LiI [Fm-3m], (110) surface, 10.5 Å film by r2SCAN+rVV10 → calculated min. direct gap 4.144 eV; vs measured: bulk LiI (rock salt, Fm-3m): band gap 6.1 eV (mostly low-temperature values)
cubic BaSrAgBi [F-43m] by DFT-LDA (remark: doubtful: the gap is so narrow that the bands may be crossed or inverted) → calculated min. direct gap 0.450 eV
tetragonal NaLiTe [P4/nmm], (100) surface, 6.7 Å slab by WC → calculated min. direct gap 1.798 eV
monoclinic TlHfS<sub>2</sub>F [P2<sub>1</sub>/m], (010) surface, 5.5 Å slab by r2SCAN+SOC → calculated min. direct gap 1.480 eV
CaPtH4 [#71] by GLLB-SC → calculated min. direct gap 3.319 eV
tetragonal Li<sub>2</sub>AgAsS<sub>4</sub> [I-42m], (100) surface, 8.3 Å slab by sX-LDA → calculated min. direct gap 1.750 eV
tetragonal BaMgBiH [P4/nmm], (100) surface, 9.4 Å slab by HSE06 hybrid DFT → calculated min. direct gap 1.621 eV
cubic Mg<sub>2</sub>Si, (111) surface, 3.7 Å slab by r2SCAN+rVV10 → calculated min. direct gap 1.350 eV; vs measured: bulk Mg2Si (Fm-3m): smallest direct gap 2.17 eV
CdO, (101)-oriented film, thickness ~10 Å, Mg replacing the outermost Cd atoms by HSE06 hybrid DFT → calculated min. direct gap 2.288 eV
trigonal Sr<sub>2</sub>CN<sub>2</sub>F<sub>2</sub> [P-3m1], (11-20) surface, 8.0 Å slab by HSE06 hybrid DFT → calculated min. direct gap 3.787 eV
CdInSbSe [R3m], (11-20) surface, 13.4 Å film by r2SCAN meta-GGA → calculated min. direct gap 1.081 eV
Pb2Sn2S3Se [P4mm] by HISS+SOC → calculated min. direct gap 0.267 eV
monoclinic Sr<sub>2</sub>AlGeAs [P2<sub>1</sub>/m] by LAK → calculated min. direct gap 0.985 eV
orthorhombic BaCaSi [Pnma], (100) surface, 16.9 Å slab by r2SCAN+rVV10 (remark: doubtful: the gap is so narrow that the bands may be crossed or inverted) → calculated min. direct gap 0.151 eV
trigonal Ti<sub>2</sub>SnO<sub>6</sub> [P-31m] by HSE06 hybrid DFT → calculated min. direct gap 4.033 eV
KF [Pm-3m], (110) surface, 13.5 Å film by HSE06 hybrid DFT → calculated min. direct gap 6.266 eV; vs measured: bulk KF (Fm-3m): band gap 10.5 eV
hexagonal Li<sub>2</sub>S [P6<sub>3</sub>/mmc], (11-20) surface, 9.7 Å slab by r2SCAN meta-GGA (remark: doubtful) → calculated min. direct gap 3.787 eV
orthorhombic InAl<sub>4</sub>As<sub>3</sub>Sb<sub>2</sub> [Imm2], (010) surface, 6.3 Å slab by HSE12s → calculated min. direct gap 0.815 eV
tetragonal Na<sub>2</sub>CdTiO<sub>4</sub> [I-4], (100) surface, 12.7 Å slab by MS-PBEl → calculated min. direct gap 2.758 eV
Rb2HOBr [P21/m] by PBEsol+D3(BJ) → calculated min. direct gap 3.350 eV
rhombohedral YZnAsO [R-3m], (11-20) surface, 7.8 Å slab by DFT (PBEsol) → calculated min. direct gap 1.237 eV; vs measured: bulk YZnAsO (P4/nmm): band gap 1.9 eV (optical)
orthorhombic BaSiO<sub>3</sub>, (001) surface, 6.2 Å slab by PBEsol+D3 (remark: doubtful) → calculated min. direct gap 4.768 eV
tetragonal BeH<sub>2</sub> [I-42d], (110) surface, 8.3 Å slab by mTASK → calculated min. direct gap 8.462 eV
tetragonal Li<sub>2</sub>RaSiS<sub>4</sub> [I-42m], (100) surface, 9.9 Å slab by N12 → calculated min. direct gap 2.832 eV